Computed values

Within GGA-PBE, BaSrCa2Ti4O12 (I4/mmm) (+3% biaxial strain in the (001) plane) is found to have a volume of 12.7 Å³/atom.

Within LDA, Cd2ZnS2Se (I-4m2) (-0.5% biaxial strain in the (001) plane) is found to have a volume of 23.2 Å³/atom.

When AgZr2 (I4/mmm) is measured, the volume is 21.08 Å³/atom (diffraction). AgZr2 (Fmmm, orthorhombic) was studied in PET-MAD-S 1.6 (machine-learned potential), where its volume equals 21.4 Å³/atom.

Within LDA, MoSTe (P-3m1, trigonal) is found to have a volume of 20.7 Å³/atom.

Experimentally, Mg2Pb (Fm-3m) at ambient pressure has a volume of 26.62 Å³/atom (diffraction). Within r2SCAN+SOC, Mg2Pb (Fm-3m) (at 1.5 GPa) is found to have a volume of 25.5 Å³/atom.

Within GGA-PBEsol, SrAlGeH (P3m1, trigonal) is found to have a volume of 18.8 Å³/atom.

Experiment gives unstrained SiC (27-layer polytype, R3m) a volume of 10.34 Å³/atom (diffraction). Within GGA-PBEsol, 27R-SiC (R3m) (+3% biaxial strain in the (0001) plane) is found to have a volume of 10.9 Å³/atom.

CdHgSe2 (P3m1) (-1% biaxial strain in the (0001) plane) was studied in PET-MAD-S 1.6 (machine-learned potential), where its volume equals 29.0 Å³/atom.

Within GGA-PBE, PtSi2C2Sn (Imm2, orthorhombic) is found to have a volume of 14.4 Å³/atom.

Within GGA-PBE, CdGe2SiS5 (Cm) is found to have a volume of 20.8 Å³/atom.

As measured, CaZrO3 (Pm-3m) has a volume of 12.99 Å³/atom (diffraction). cubic calcium zirconium oxide (Cmmm symmetry prior to relaxation) was studied in MACE-MPA-0+D3(BJ) (machine-learned potential), where its volume equals 14.2 Å³/atom.

As measured, CuCl (P63mc) has a volume of 21.25 Å³/atom (diffraction). beta-cuprous chloride was studied in GGA-PBEsol, where its volume equals 18.7 Å³/atom.